CuInNiSn$_{2}$ (space group P3m1, no. 156) by HSE06 => calculated band gap 0.00 eV
Ag$_{5}$Co$_{2}$S$_{4}$Br (space group Imm2, no. 44) by r²SCAN => largest spin moment on one atom 2.011 μB
CaTiH$_{6}$ (space group R-3, no. 148) by LDA => formation energy -0.07 eV/atom
Ba$_{2}$SrTi$_{3}$O$_{9}$ (space group Amm2, no. 38) by LDA => mean electron effective mass 0.65 m_e
YHCl$_{2}$ (space group P6$_{3}$/mmc, no. 194), [1-100] axis strained uniaxially by -0.5% by HSE06+D3(BJ) => calculated smallest direct gap 5.348 eV, hole mass (harmonic mean over directions) 1.437 m_e, energy relative to the unstrained cell 0.169 meV/atom, uniaxial stress, positive in tension -0.579 GPa
Zr$_{3}$Ga$_{4}$ (space group Immm, no. 71), -0.5% equibiaxial strain in (001) by r²SCAN => volume 18.5 Å³/atom
MgCdCoAs2O8 (space group P1) by r²SCAN (remark: doubtful) => hole mass (harmonic mean over directions) 5.253 m_e
WC-type RuB by r²SCAN => density of states within about 0.2 eV of the Fermi level 0.261 states/eV per atom, mean Fermi velocity 7.000 10⁵ m/s
KO$_{2}$I (space group C2/c, no. 15) by r²SCAN => lowest optical phonon at the zone centre (negative if imaginary) 38.77 cm⁻¹, reflectance at 589 nm 13.08 %, refractive index at 589 nm 2.123, extinction coefficient at 589 nm 0.133, refractive index at 193 nm 1.855, extinction coefficient at 193 nm 0.305
Al3GaGe4Se4 (space group C2/m) by rVV10 => calculated band gap 0.17 eV
Li$_{3}$PO$_{4}$ (space group P-43m, no. 215) by PBEsol+D3(BJ) => volume 9.6 Å³/atom; vs expt.: Li3PO4 (Pnma): volume = 9.85 Å³/atom (diffraction)
V$_{2}$CrMn$_{3}$ (space group R-3m, no. 166), at the lattice parameters of Mo$_{2}$CrMn$_{3}$ by PBEsol => density of states within about 0.2 eV of the Fermi level 1.897 states/eV per atom
Co$_{3}$Pd$_{4}$Ni (space group Pmm2, no. 25) by HSE06 => calculated band gap 0.00 eV
AgCuAuI$_{2}$Br$_{2}$ (space group Ama2, no. 40) by PBEsol => density of states within about 0.4 eV of the Fermi level 0.714 states/eV per atom, energy relative to the C2 order 8.503 meV/atom
Hf3Zr3RuSb2 (space group P-62m) by PBEsol => volume 20.8 Å³/atom
CoAu$_{2}$SnIn (space group P3m1, no. 156) by PBEsol => formation energy -0.03 eV/atom